Simulation summary

Formula, Space group, System, Method, Result, observed
Hf2Ta2Al3, P6/mmm, (10-13) surface, r²SCAN, work function Φ 4.09 eV, -
La₂Ti₂O₇ pyrochlore, -, -, G0W0 with spin-orbit coupling, calculated energy band gap 4.67 eV, "La2Ti2O7 (monoclinic perovskite, P21): band gap 3.8 eV"
NiAs-type ScTe, -, (101̄2) surface, r²SCAN, work function Φ 3.15 eV, -
tetragonal Ti₃Si₂, P4/mbm, -, linear response in r²SCAN, EPC constant λ calculated with r2SCAN 0.32, -
orthorhombic SrGe₂, -, (001) surface, r²SCAN, valence band maximum below the vacuum level 3.33 eV, -
FeIr5, Cmmm, (111) surface, r²SCAN+rVV10, work function Φ 5.00 eV, -
(SOF3)(PF6), Pnma, -, HSE06, calculated minimum vertical gap between the valence and conduction bands 7.31 eV, -
orthorhombic ordered Zr₀.₂₅Ti₀.₇₅N, Cmmm, -, r²SCAN, atomic volume 10.2 Å³/atom, -
orthorhombic Na₅InCl₈, Cmmm, -, HSE06, calculated energy band gap 5.19 eV, -
yavapaiite-type BaGe(PO₄)₂, -, -, r²SCAN0, calculated energy band gap 8.03 eV, -
orthorhombic V₁₂FeGa₃, Pmmm, -, r²SCAN, calculated density 6.90 g/cm³; E_compound − E_competing phases 30 meV atom⁻¹; E_coh 4.53 eV/atom; density of states at the Fermi energy 1.07 per eV per atom, -
hexagonal BaAl(BO₃)F₂, P6̄2c, (101̄0) surface, r²SCAN, specific surface energy 0.86 J/m2, -
GdTiO3, Pnma, -, r²SCAN, magnetic moment per atom 1.20 μB/atom, "saturation moment per atom 1.2 μB (single crystal, magnetometry)"
hexagonal Mg₃In, P6₃/mmc, (202̄1) surface, LDA, work function Φ 3.92 eV, -
trigonal Bi₂Sn₂S₅, P3̄m1, (0001) surface, r²SCAN+rVV10, valence band maximum below the vacuum level 5.83 eV, -
rock-salt LiBr, -, -, r²SCAN, magnetic moment per atom 0.00 μB/atom, -
monoclinic SrGa₂O₄, C2, -, HSE06, calculated energy band gap 4.66 eV, SrGa2O4 (phase not stated): optical gap 4.7 eV (optical absorption)
cubic ZnBe₃Se₄, P4̄3m, -, r²SCAN, calculated density 4.57 g/cm³; E_compound − E_competing phases 25 meV atom⁻¹; E_coh 3.76 eV/atom, -
monoclinic GaTe, -, -, "HSE06, with r²SCAN's spin-orbit correction", calculated band-gap energy (Eg) in the PV cell 1.63 eV, band gap 1.67 eV (optical absorption and photoluminescence)
tetragonal CaYAlO₄, I4mm, -, r²SCAN, atomic volume 11.2 Å³/atom, -
orthorhombic B, Pnnm, -, r²SCAN, calculated energy band gap 1.61 eV, band gap 2.1 eV (γ (orthorhombic))
monoclinic BaTi(PO₄)₂, C2/m, -, AFQMC on cohesion (against r²SCAN), ΔE_coh (AFQMC − DFT) -0.10 eV/atom, -
TlSe-type TlInTe₂, -, -, HSE06+D3, HSE06 bulk modulus 29 GPa; modulus of rigidity from HSE06 20 GPa; E (HSE06) 48 GPa; average elastic wave velocity vm 1.756 km s⁻¹; minimum shear modulus 15.2 GPa, "bulk modulus 19.4 GPa (tetragonal TlSe-type (B37), powder, high-pressure synchrotron XRD)"
triclinic Fe₉O₁₀, P1̄, -, r²SCAN+U, "energy gain ΔE of the lowest spin order identified, collinear or noncollinear, vs. the candidate's own order 5.1 meV per magnetic atom; stabilisation energy of non-collinear magnetic order at fixed crystal structure 1.4 meV per magnetic atom; energy gain of noncollinear order over the lowest collinear state 0.0 meV per magnetic atom; noncoplanar energy gain ΔE vs. the lowest collinear or coplanar spin arrangement 0.0 meV per magnetic atom; EFM − E_min (minimum over collinear and non-collinear orders) 50 meV per magnetic atom; net magnetization μ₀M with unconstrained spin directions 0.00 T", -